Simulation summary

1. HfSiO$_4$ in I4$_1$/amd, no. 141: GGA-PBEsol mean electronic relative permittivity 3.969; vs expt.: HfSiO4 (phase not stated): electronic permittivity 3.8
2. cubic perovskite MgKF$_3$: GGA-PBEsol mean electronic relative permittivity 2.119, long-wavelength refractive index (mean over directions) 1.456, birefringence (extraordinary less ordinary index) 0.000; vs expt.: electronic permittivity 2.04 (cubic perovskite), refractive index 1.404 (at 632.8 nm)
3. GaAl$_3$N$_4$ in P$\bar{4}$3m, no. 215: r²SCAN mean electronic relative permittivity 4.526
4. BeBrCl in Ima2, no. 46: PBE+D3(BJ) mean electronic relative permittivity 2.869, long-wavelength refractive index (mean over directions) 1.694
5. ReAuO$_4$ in I4$_1$/a, no. 88: GGA-PBEsol (remark: doubtful) mean electronic relative permittivity 7.805, long-wavelength refractive index (mean over directions) 2.794
6. vacancy-ordered double perovskite PtCs$_2$Cl$_6$ in Fm$\bar{3}$m, no. 225: r²SCAN mean electronic relative permittivity 2.996, long-wavelength refractive index (mean over directions) 1.731, birefringence (extraordinary less ordinary index) 0.000; vs expt.: refractive index 1.757 (cubic I1_1, at 589 nm)
7. TiZrPb$_2$O$_6$ in I4mm, no. 107: GGA-PBEsol mean electronic relative permittivity 6.875, long-wavelength refractive index (mean over directions) 2.622, birefringence (extraordinary less ordinary index) -0.061; vs expt.: PbZr0.5Ti0.5O3 (alloy, P4mm): refractive index 2.54 (film, ellipsometry at 633 nm); PbZr0.5Ti0.5O3 (perovskite, P4mm): electronic permittivity 5.64 (film, spectroscopic ellipsometry)
8. GaInCdSe$_4$ in I$\bar{4}$, no. 82: GGA-PBE (remark: doubtful) mean electronic relative permittivity 7.634
9. M-TaYO$_4$: GGA-PBE mean electronic relative permittivity 4.611, long-wavelength refractive index (mean over directions) 2.147
10. Al$_3$GaInAs$_5$ in Cm, no. 8: GGA-PBEsol (remark: doubtful) mean electronic relative permittivity 11.33, long-wavelength refractive index (mean over directions) 3.366
11. Zn$_4$TeS$_3$ in P$\bar{4}$3m, no. 215: PBE+U+D3(BJ) mean electronic relative permittivity 6.552
12. Li$_9$P$_2$N in R$\bar{3}$m, no. 166: DFT-LDA mean electronic relative permittivity 5.627, long-wavelength refractive index (mean over directions) 2.372
13. CdZnC$_2$O$_6$ in R$\bar{3}$, no. 148: GGA-PBEsol mean electronic relative permittivity 3.448
14. Ga$_2$Al$_2$P$_3$As in Cm, no. 8: r²SCAN mean electronic relative permittivity 8.605, long-wavelength refractive index (mean over directions) 2.933
15. GeS$_2$ in P4$_2$/nmc, no. 137: PBE+D3(BJ) (remark: doubtful) mean electronic relative permittivity 6.429, long-wavelength refractive index (mean over directions) 2.536; vs expt.: GeS2 (amorphous): refractive index 2.1635 (at 532 nm)
16. Rb2TeBr3Cl3 in Fmm2: DFT-LDA mean electronic relative permittivity 4.318, long-wavelength refractive index (mean over directions) 2.078
17. geikielite (MgTiO3) in R-3: GGA-PBEsol mean electronic relative permittivity 4.744
18. KSbO3 in R-3: GGA-PBEsol mean electronic relative permittivity 3.232, long-wavelength refractive index (mean over directions) 1.798, birefringence (extraordinary less ordinary index) -0.189
19. Zn$_4$MgO$_5$ in Imm2, no. 44: GGA-PBEsol (remark: doubtful) mean electronic relative permittivity 4.627, long-wavelength refractive index (mean over directions) 2.151
20. AlGaYN$_3$ in Cm, no. 8: GGA-PBE mean electronic relative permittivity 5.864, long-wavelength refractive index (mean over directions) 2.422
21. TiZrBa$_2$O$_6$ in Fm$\bar{3}$m, no. 225: GGA-PBE mean electronic relative permittivity 5.638, long-wavelength refractive index (mean over directions) 2.374, birefringence (extraordinary less ordinary index) 0.000
22. Li$_4$S$_3$O in P3m1, no. 156: GGA-PBE (remark: doubtful) mean electronic relative permittivity 5.164, long-wavelength refractive index (mean over directions) 2.272
23. Sr2HfZrO6 in P4/mcc: GGA-PBEsol mean electronic relative permittivity 4.562
24. rhombohedral perovskite AlLaO$_3$: GGA-PBEsol mean electronic relative permittivity 4.755; vs expt.: electronic permittivity 4.51 (perovskite, single crystal, FTIR reflectivity with factorized TO-LO fit)